First-principles data

DFT-PBEsol predicts that PtNiZn2 in Pmmm has a volume of 12.8 Å³/atom. PET-MAD-S 1.6 (machine-learned potential) gives tungsten molybdenum silicide (W$_2$MoSi$_6$) in C222 a volume of 13.3 Å³/atom. DFT (r2SCAN) gives D022 Ni$_3$V a volume of 10.9 Å³/atom. In experiments on it, the volume is 11.14 Å³/atom (diffraction). DFT-PBEsol predicts that Cd3SSeTe in P3m1, trigonal has a volume of 28.7 Å³/atom. MACE-MPA-0 (machine-learned potential) gives intermetallic FeW in Pm$\bar{3}$m a volume of 13.4 Å³/atom. DFT-PBE gives Hf2TiN2 in P2/m a volume of 13.0 Å³/atom. DFT (r2SCAN) predicts that thallium gallium telluride (TlGaTe$_2$) in I4/mcm has a volume of 31.5 Å³/atom. When it is measured, the volume is 30.48 Å³/atom (diffraction). DFT-PBEsol gives Sn3Si3N8 in Pm a volume of 13.2 Å³/atom. DFT (LDA) predicts that B$_2$CTe in P3m1 has a volume of 12.2 Å³/atom. SevenNet-l3i5 (machine-learned potential) gives In2Ga2AlAs5 in Cm a volume of 26.0 Å³/atom. optB88-vdW predicts that ordered Ge$_{0.75}$Si$_{0.25}$ in P$\bar{4}$m2 has a volume of 23.2 Å³/atom. DFT-PBEsol predicts that AlInPAs in Pmm2 has a volume of 24.0 Å³/atom. DFT-PBEsol gives cesium oxide (CsO) in Immm a volume of 25.4 Å³/atom. As measured, it has a volume of 26.11 Å³/atom (diffraction). SevenNet-0 (machine-learned potential) predicts that Zn$_4$KAsO$_3$ in P$\bar{6}$m2 has a volume of 17.6 Å³/atom. DFT-PBEsol predicts that intermetallic Co$_3$Pd$_2$ in I4/mmm has a volume of 12.2 Å³/atom. DFT-PBEsol predicts that Al$_2$In$_4$B$_2$SbAs$_7$ in Amm2 has a volume of 23.8 Å³/atom. PET-MAD-S 1.6+D3(BJ) (machine-learned potential) gives 3R-MoSSe a volume of 19.2 Å³/atom. PBE+D3(BJ) predicts that zirconium telluride (ZrTe$_2$) in P$\bar{3}$m1 has a volume of 28.4 Å³/atom. DFT-PBEsol gives Pt6GeGaSi in P-6 a volume of 14.9 Å³/atom. Stillinger-Weber (force field) predicts that Zn$_2$Cd$_2$S$_3$Se in Pmm2 has a volume of 22.9 Å³/atom. MACE-MPA-0 (machine-learned potential) gives AlGa$_3$As$_3$Sb in Cm a volume of 25.0 Å³/atom. PET-OMAD-S (machine-learned potential) gives lead tin telluride (PbSnTe$_2$) in P4/mmm a volume of 32.3 Å³/atom. DFT-PBEsol gives MgZnSe2 in R3m a volume of 24.2 Å³/atom. DFT (LDA) gives rucklidgeite (PbBi2Te4) in R-3m a volume of 32.9 Å³/atom. DFT-PBE predicts that intermetallic VPdNi in Imm2 has a volume of 13.0 Å³/atom. DFT-PBE predicts that cubic PbCsI$_3$ has a volume of 52.6 Å³/atom. When PbCsI3 (Pnma) is measured, the volume is 47.46 Å³/atom (295 K, diffraction). DFT-PBEsol gives intermetallic MoPb$_2$ in P6$_4$22 a volume of 21.5 Å³/atom. DFT-PBEsol predicts that cesium palladium platinum sulfide (Cs$_2$PdPt$_2$S$_4$) in C2/m has a volume of 26.3 Å³/atom. DFT-PBE gives Al$_3$In$_3$SbP$_3$As$_2$ in Cm a volume of 26.1 Å³/atom. BKS (force field) predicts that stishovite (SiO$_2$) in P4$_2$/mnm has a volume of 7.6 Å³/atom. Experiment gives SiO2 (P42/mnm) a volume of 7.77 Å³/atom (diffraction). DFT-PBE gives tantalum titanium oxide (TaTiO$_4$) in Cmmm a volume of 11.4 Å³/atom. Stillinger-Weber (force field) gives ordered CdS$_{0.5}$Se$_{0.5}$ in Cm a volume of 26.2 Å³/atom.